Computed values

Formula & Symmetry & Case & observed & Method & Remark & Result \\
\hline
Mg3BN3 & P63/mmc & Fe substituting for Mg (4-fold site), 1 in 18 & - & B1WC & - & calculated width of the largest electronic gap close to E_F 1.300 eV; total magnetization of the cell 4 μ_B; largest local magnetic moment (spin contribution) 3.432 μ_B \\
Ca1 Ge6 Ni4 & No. 121 & - & - & HSE & - & DOS near E_F (about ±0.4 eV) 0.320 states/eV per atom \\
sanmartinite (zinc tungstate) & - & Ge-for-Zn substitution, sublattice concentration 1/4 & - & vdW-DF-C09 & doubtful & calculated width of the largest electronic gap close to E_F 1.386 eV \\
Fe3 Ge1 & No. 221 & - & ordered moment = 2.2 μB (for Fe, magnetization and Mossbauer spectroscopy) & HSE12 & - & DOS near E_F (about ±0.4 eV) 0.341 states/eV per atom; spin polarization near the Fermi level -47.13 %; largest local magnetic moment (spin contribution) 3.054 μ_B \\
BiSb7P6Se2 & Cm & - & - & r²SCAN & doubtful: it relaxed to a cell whose proportions differ from the given one's by over 8% & DOS near E_F (about ±0.4 eV) 0.258 states/eV per atom; mixing enthalpy with respect to Pm Bi4P3Se and Pm Sb4P3Se -2.542 meV/atom \\
Co9 Nb1 Ta2 & No. 166 & (0001)-oriented surface, film 18.5 angstroms in thickness & - & MACE-MPA-0 (machine-learned potential) & - & surface formation energy 2.5 J/m^2 \\
Ir8 Nb1 & No. 139 & (110)-oriented surface, film 17.4 angstroms in thickness & - & r²SCAN & - & mean nearest-neighbour distance 2.694 Å; film thickness (nucleus to nucleus) 15.34 Å; shortest interatomic distance d_min 2.656 Å \\
Fe3 Ni5 & No. 65 & - & - & GGA-PBEsol & - & DOS near E_F (about ±0.4 eV) 0.862 states/eV per atom; spin polarization near the Fermi level -49.53 %; largest local magnetic moment (spin contribution) 2.749 μ_B \\
Cl1 F1 H8 N2 & No. 216 & - & - & DD-r2SCANH & - & calculated E_gap 9.4 eV \\
Mo5 Nb1 & No. 12 & Hf-for-Nb substitution, sublattice concentration 1/6 & - & r²SCAN & - & DOS near E_F (about ±0.4 eV) 0.550 states/eV per atom \\
Pt1 Sr1 Zn1 & No. 129 & (100)-oriented surface, film 10.8 angstroms in thickness & - & vdW-DF-cx & doubtful: it includes the strain energy of another functional's geometry & surface formation energy 1.0 J/m^2 \\
Au3 Pt1 & No. 139 & (100)-oriented surface, film 6.2 angstroms in thickness & - & HSE & doubtful: it includes the strain energy of another functional's geometry & surface formation energy 1.3 J/m^2 \\